{"formula": "InScPBr", "sg": "P4mm", "xc": "rev-vdW-DF2", "average volume per atom [A^3/atom]": 27.7}
{"formula": "tetragonal SiS2", "sg": "P42/nmc", "xc": "PET-MAD-S 1.6+D3(BJ) (machine-learned potential)", "remark": "without LO-TO splitting", "highest phonon wavenumber at q = 0 (without LO–TO splitting) [1/cm]": 643, "lab value": "SiS2 (bulk chain structure of edge-sharing tetrahedra, Ibam): highest zone-centre phonon 630 cm⁻¹ (Raman)"}
{"formula": "1T-HfSe2", "sg": "P-3m1", "xc": "optB88-vdW", "remark": "without LO-TO splitting", "highest phonon wavenumber at q = 0 (without LO–TO splitting) [1/cm]": 208}
{"formula": "4H-Ge", "xc": "PBE", "average volume per atom [A^3/atom]": 24.0, "lab value": "Ge (Fd-3m): volume 22.63 Å³/atom (diffraction)"}
{"formula": "tetragonal intermetallic Fe5Co4Pd", "sg": "P4/mmm", "xc": "MACE-MPA-0 (machine-learned potential)", "single-crystal elastic constant C44 [GPa]": 122.4, "isotropic Poisson ratio (VRH)": 0.314, "polycrystalline longitudinal elastic wave velocity vl [km/s]": 5.946, "speed of sound (shear waves, polycrystal) [km/s]": 3.096, "θD^el [K]": 448.5}
{"formula": "trigonal MgCd2Te3 (magnesium cadmium telluride)", "sg": "P3m1", "xc": "PBEsol", "remark": "doubtful", "static k value": 10.4}
{"formula": "InGaPSb", "sg": "Pmm2", "xc": "PBE+D3(BJ)", "average volume per atom [A^3/atom]": 27.0}
{"formula": "NaTl-type LiCd", "xc": "PBE", "heat of formation [eV atom⁻¹]": -0.26}
{"formula": "vacancy-ordered double perovskite Cs2TiCl6", "case": "at 3 GPa", "xc": "PBEsol", "min. optical phonon freq. at Γ (imag. as negative) [1/cm]": 67.13}
{"formula": "tetragonal intermetallic La2FeGa8", "sg": "P4/mmm", "xc": "PBE", "average volume per atom [A^3/atom]": 20.4}
{"formula": "rock-salt YSb", "sg": "Fm-3m", "case": "at 1.5 GPa", "xc": "r2SCAN", "average volume per atom [A^3/atom]": 29.2, "lab value": "YSb (Fm-3m) at ambient pressure: volume 29.28 Å³/atom (diffraction)"}
{"formula": "orthorhombic HfZr3Se8 (hafnium zirconium selenide)", "sg": "Amm2", "xc": "SevenNet-0 (machine-learned potential)", "heat of formation [eV atom⁻¹]": -1.18}
{"formula": "tetragonal Zr3Si5C8", "sg": "P-4", "case": "(100) plane strained biaxially by +1.5%", "xc": "LDA", "remark": "doubtful: the gap is so narrow that the bands may be inverted", "orientationally averaged effective hole mass (harmonic average) [m_0]": 0.695}
{"formula": "monoclinic HfZr4TiN6 (hafnium zirconium titanium nitride)", "sg": "Cm", "case": "(100) plane strained biaxially by -2.4%", "xc": "MACE-MPA-0 (machine-learned potential)", "elastic strain energy [meV per atom]": 20.23, "average in-plane stress (σxx + σyy)/2 (tensile > 0) [GPa]": -12.11}
{"formula": "monoclinic SnSi3C4", "sg": "Cm", "xc": "PET-MAD-S 1.6 (machine-learned potential)", "isotropic shear modulus μ (Hill approximation) [GPa]": 150.5, "aggregate Young's modulus Y (VRH) [GPa]": 360.6, "isotropic Poisson ratio (VRH)": 0.198, "estimated Vickers hardness (empirical correlation) [GPa]": 22.72, "polycrystalline longitudinal elastic wave velocity vl [km/s]": 9.487, "speed of sound (shear waves, polycrystal) [km/s]": 5.820}
{"formula": "fluorite SiO2", "xc": "PET-OMat-S (machine-learned potential)", "energy difference ΔE with respect to the P3221 phase [meV per atom]": 1257}
{"formula": "trigonal intermetallic AgIn", "sg": "P3m1", "case": "+1.6% uniaxial deformation along [0001], cell otherwise fixed", "xc": "LDA", "average electron speed at the Fermi level [10⁵ m/s]": 9.067}
{"formula": "C40 CrSi2", "sg": "P6222", "case": "at 4.5 GPa", "xc": "PET-OMAD-S (machine-learned potential)", "average volume per atom [A^3/atom]": 11.4, "lab value": "CrSi2 (P6422) at ambient pressure: volume 12.02 Å³/atom (diffraction)"}
{"formula": "L12 TiCo3", "xc": "WC", "calculated band gap [eV]": 0.00}
{"formula": "GeBiInTe4", "sg": "P2", "xc": "PBEsol", "remark": "doubtful: it includes the strain energy of another functional's geometry", "heat of formation [eV atom⁻¹]": -0.08}
{"formula": "perovskite-type Sc3InB", "case": "at 6 GPa", "xc": "PBEsol", "average volume per atom [A^3/atom]": 18.7, "lab value": "Sc3InB (Pm-3m) at ambient pressure: volume 18.96 Å³/atom (diffraction)"}
{"formula": "alpha-NaAlO2", "xc": "LDA", "calculated direct gap Eg,dir [eV]": 5.251}
{"formula": "SiGe", "sg": "Cm", "xc": "PBE", "average volume per atom [A^3/atom]": 22.1}
{"formula": "CdZn3Se2Te2", "sg": "Pm", "case": "at 1.5 GPa", "xc": "r2SCAN", "average volume per atom [A^3/atom]": 26.2}
{"formula": "MoSe2", "case": "sheet, -1.5% biaxial strain in its plane", "xc": "r2SCAN", "calculated band gap [eV]": 0.00}
{"formula": "rhombohedral TaZrSi2 (tantalum zirconium silicide)", "sg": "R-3m", "case": "(0001) biaxial strain, ε∥ = +2%, ε⊥ = 0", "xc": "PBEsol", "remark": "doubtful", "average electron speed at the Fermi level [10⁵ m/s]": 5.194}
{"formula": "zinc-blende InAs", "sg": "F-43m", "xc": "r²SCAN+D3(BJ)", "calculated direct gap Eg,dir [eV]": 0.163, "lab value": "band gap 0.36 eV (sphalerite, at Γ)"}
{"formula": "trigonal InGaN2 (indium gallium nitride)", "sg": "P3m1", "case": "(11-20) plane strained biaxially by +3%", "xc": "PET-OMAD-S (machine-learned potential)", "elastic strain energy [meV per atom]": 20.97, "average in-plane stress (σxx + σyy)/2 (tensile > 0) [GPa]": 8.222}
{"formula": "orthorhombic WTiO4 (tungsten titanium oxide)", "sg": "Cmmm", "case": "at 4 GPa", "xc": "PBEsol", "a-axis length [Å]": 6.592, "unit-cell parameter b [Å]": 6.813, "unit cell dimension c [Å]": 2.820, "density [g/cm3]": 7.753, "mean nearest-neighbour (NN) spacing [Å]": 1.957, "shortest W–neighbor distance in the first coordination shell [Å]": 1.943}
{"formula": "HfTaNbTiO8", "sg": "Cmm2", "xc": "TPSS", "mean density of states in a window of roughly ±0.4 eV centred on EF [states/eV per atom]": 0.385, "spin polarization near EF [%]": 63.73, "largest on-site spin moment [μB]": 0.767}
{"formula": "W2MoO9", "sg": "Cmmm", "case": "+2% biaxial strain in the (010) plane", "xc": "PET-OMat-S (machine-learned potential)", "average volume per atom [A^3/atom]": 16.0}
{"formula": "tetragonal WGe2 (tungsten germanide)", "sg": "I4/mmm", "case": "(100) plane strained biaxially by +1%", "xc": "PBE+SOC", "mean density of states in a window of roughly ±0.2 eV centred on EF [states/eV per atom]": 0.294, "average electron speed at the Fermi level [10⁵ m/s]": 4.605}